First-principles data

formula; space group; functional; volume per atom [Å^3/atom]; lab value
cubic TcN; Pm-3m; DFT (r2SCAN); 11; -
famatinite (Cu3SbS4); -; r2SCAN+rVV10; 19; volume = 19.49 Å³/atom (diffraction)